| formula | symmetry | system | theory | remark | result | experiment |
|---|---|---|---|---|---|---|
| Cd5S2SeTe2 | R3m | -2.25% uniaxial strain along [0001] | r2SCAN | without LO-TO splitting | highest zone-center phonon 287 cm-1 | - |
| orthorhombic tridymite (silica) | C2221 | - | MACE-MPA-0 (machine-learned potential) | - | volume 15.8 Å³/atom | volume 15.08 Å³/atom (diffraction) |
| orthorhombic GaB3N4 | Imm2 | at 3 gigapascals | r2SCAN+D3(BJ) | - | lattice constant a 2.635 Å; lattice constant b 12.49 Å; lattice constant c 4.729 Å; density 3.376 g/cm³; mean distance to the nearest neighbour 1.497 Å; mean distance from the Ga site to its 3 nearest neighbours 1.699 Å | - |
| cubic FeMnSr2O6 | Fm-3m | - | PET-OMat-S (machine-learned potential) | - | volume 11.9 Å³/atom | - |
| monoclinic Mg2GeSiN4 | Pc | at 2.5 gigapascals | r2SCAN | - | volume 11.0 Å³/atom | - |
| rhombohedral Mo2PS2 | R-3m | - | LDA | - | theoretical band gap 0.00 eV | - |
| trigonal ScGaCu2O4 | P-3m1 | - | PBEsol | - | lowest optical phonon at the zone centre (negative if imaginary) 42.97 cm⁻¹ | - |
| orthorhombic CsCNS | Pnma | +0.5% isotropic strain within the (001) plane | PBEsol | - | volume 25.7 Å³/atom | unstrained CsCNS (Pnma): volume 26.31 Å³/atom (diffraction) |